Compound, Symmetry, Case, expt., Theory, Remark, Result
Pb3STeSe, C2/m, -2.4% biaxial strain in the (100) plane, -, MACE-MPA-0 (machine-learned potential), -, "strain energy per atom 6.058 meV atom⁻¹; average in-plane normal stress (+ tensile, − compressive) -1.319 GPa"
Al2GeO6Zn, "P-3m1, #164", -, -, r2SCAN+D3(BJ), -, power reflection coefficient at 589 nm 7.710 %; refractive index at a wavelength of 589 nm 1.768; extinction coefficient at 589 nm 0.023; refractive index at a wavelength of 193 nm 2.068; extinction coefficient at 193 nm 0.346
CsI3Ti, "P63/mmc, #194", "biaxial ε∥ = -1%, (10-10) plane", -, DFT (LDA), -, average DOS within approximately ±0.2 eV of the Fermi level 0.721 states/eV per atom; spin polarisation of the electronic states near the Fermi level 80.72 %; maximum atom-resolved spin moment 1.134 μB
W4ReMo3Sn4, Amm2, -, -, r2SCAN+rVV10, -, enthalpy of formation 0.04 eV per atom
CaFeOS, "Cmc21, #36", -, -, DFT (r2SCAN), doubtful, electron effective mass 3.05 m_0
Cl5FK2Tc, "I4mm, #107", -, -, SevenNet-0 (machine-learned potential), -, mean atomic volume 26.7 Å3/atom
Mg5Se4Te, "I4/m, #87", -, -, sX-LDA, -, calculated band gap 1.74 eV
thiourea (CH4N2S), "Pnma, #62", -, -, rVV10, -, electron effective mass 1.52 m_0
Au4Fr3Rb, "Pmmm, #47", -, -, hybrid DFT (HSE06), -, calculated band gap 0.96 eV
cadmium metastannate (CdSnO3), "R-3c, #167", "biaxial ε∥ = -1%, (0001) plane", unstrained CdSnO3 (Pnma): band gap 3.0 eV (powder), DD-r2SCANH, -, calculated minimum direct band gap 3.240 eV; median photon energy hν for optical transitions 10.94 eV
C49 hafnium digermanide, -, "uniaxial ε_[001] = +2%, ε⊥ = 0", -, DFT (r2SCAN), -, average nearest-neighbor distance ⟨dNN⟩ 2.692 angstrom; shortest Hf–neighbor distance in the first coordination shell 2.778 angstrom; distance from hafnium to the furthest atom in its first coordination sphere 3.125 angstrom
Ge2O7Sr3, "I4/mmm, #139", [110] axis strained uniaxially by +3%, -, DFT (r2SCAN), -, electron effective mass 0.36 m_0
potassium manganese fluoride (KMnF3), "I4/mcm, #140", [001] axis strained uniaxially by +1.5%, "unstrained KMnF3 (Pnma): ordered moment 4.8 μB (for Mn, 10 K, neutron powder diffraction)", PBEsol+U, not the ground state, maximum atom-resolved spin moment 4.671 μB
Li3Y3Pd2PtSi3, Imm2, -, -, DFT (PBEsol), doubtful, electron effective mass 0.76 m_0
S3SeW2, "Cm, #8", "biaxial ε∥ = +1.2%, (100) plane", -, r2SCAN+D3(BJ), -, calculated band gap 0.95 eV
In5Ni, "I4/mcm, #140", "biaxial ε∥ = +0.75%, (001) plane", -, N12, -, average DOS within approximately ±0.4 eV of the Fermi level 0.373 states/eV per atom
Hf4Ni4TlInSb2, I-4, -, -, DFT (PBEsol), -, calculated band gap 0.33 eV
B2CLa, "R-3m, #166", -, -, DFT (r2SCAN), -, average DOS within approximately ±0.4 eV of the Fermi level 0.274 states/eV per atom; Voigt–Reuss–Hill shear modulus 104.1 GPa; Young's modulus E in the Hill approximation 251.1 GPa; C11 329.6 GPa; C12 56.18 GPa; C13 67.29 GPa
As4PbSe7, "P-3m1, #164", -, -, rev-vdW-DF2, -, enthalpy of formation -0.18 eV per atom
BaBiLi, "P63/mmc, #194", "+5.4% shear, axes [0001] and [1-100]", -, hybrid DFT (HSE06), -, calculated band gap 1.07 eV
Al10MoNb2Pt2W, "Fmm2, #42", at 10 GPa, -, SCAN+rVV10, -, calculated band gap 0.00 eV
CuTe8V4, "F-43m, #216", -, -, DFT (r2SCAN), -, enthalpy of formation -0.46 eV per atom
CaPt6B2, P6/mmm, at 1.5 GPa, -, rMS-RPBEl, -, average DOS within approximately ±0.2 eV of the Fermi level 0.296 states/eV per atom
tungsten carbide (WC), "Fm-3m, #225", -, WC (P-6m2): formation enthalpy -38.07 kJ/mol (298 K), RPA@r2SCAN, -, enthalpy of formation 0.23 eV per atom